Computed values

Calculations on trigonal In$_{5}$GaN$_{6}$ in P3m1 (-1.5% biaxial strain in the (11-20) plane) with PET-MAD-S 1.6 (machine-learned potential) yield a strain energy of 4.933 meV atom⁻¹ and an avg. in-plane stress (+ = tension) of -3.529 GPa.
With LDA, we obtain for orthorhombic SnGeO$_{2}$Se$_{2}$ in Cmmm a V/N of 17 Å³/atom.
With WC, we obtain for D023 Al$_{3}$Zr in I4/mmm (at 7.5 GPa) a density of states within about 0.2 eV of the Fermi energy of 0.261 states/eV per atom.
With r2SCAN, we obtain for BaNi2As2 in I4/mmm (on the lattice of BaMo2As2) a density of states within about 0.2 eV of the Fermi energy of 0.912 states/eV per atom.
Calculations on monoclinic Al$_{2}$In$_{2}$PAs$_{3}$ in Cm (-2.4% uniaxial strain along [010], other dimensions held) with PET-OMAD-S (machine-learned potential) yield a strain energy of 5.023 meV atom⁻¹ and a uniaxial stress (+ tensile, − compressive) of -2.771 GPa.
With PBE+D3(BJ), we obtain for monoclinic MoHfS$_{4}$ in Pm a theoretical band gap E$_{g}$ of 0.0 eV.
With LDA, we obtain for tetragonal SnTaCa$_{2}$O$_{6}$ in P4/mmm (at 10 GPa) a V/N of 12 Å³/atom.
Calculations on orthorhombic Ni$_{2}$GeSi in Pmn2$_{1}$ (+2% biaxial strain in the (010) plane, other dimensions held) with optB88-vdW yield a density of states within about 0.2 eV of the Fermi energy of 0.333 states/eV per atom.
In the lab, TiO2 (anatase, I41/amd) shows an electron mass of 1 m_e (approximate). With PBE, we obtain for TiO2 in P42/nmc a m$_{e}$* of 0.72 mₑ.
With PBEsol, we obtain for trigonal GaIn$_{2}$N$_{3}$ in P3m1 a V/N of 14 Å³/atom.
Calculations on trigonal Mo$_{2}$VS$_{3}$Se$_{3}$ in P3m1 with PBE+D3(BJ) yield a magnetic moment per atom of 0.1 μB per atom.
As measured, unstrained SrO (NaCl type, Fm-3m) has an electronic permittivity of 3.31. With PBEsol, we obtain for rock salt SrO in Fm$\bar{3}$m (+2% uniaxial strain along [001]) a lowest optical-branch frequency at the BZ center (negative for an imaginary mode) of 155.6 cm⁻¹ and an average high-frequency dielectric constant of 3.880.
When IrO2 (P42/mnm) is measured, the volume is 10.68 Å³/atom (diffraction). Calculations on IrO2 in Pa-3 with PBE yield a V/N of 10 Å³/atom.
With PW91, we obtain for rhombohedral NbVCB in R3m a V/N of 11 Å³/atom.
Experiment gives unstrained SnPt (P63/mmc) a volume of 19.81 Å³/atom (diffraction). Calculations on NiAs-type SnPt (+2% uniaxial strain along [11-20]) with PBEsol yield a V/N of 20 Å³/atom.
With PBEsol, we obtain for monoclinic WSnO$_{5}$ in Pm (remark: doubtful) a hole effective mass (harmonic mean over directions) of 2.131 mₑ.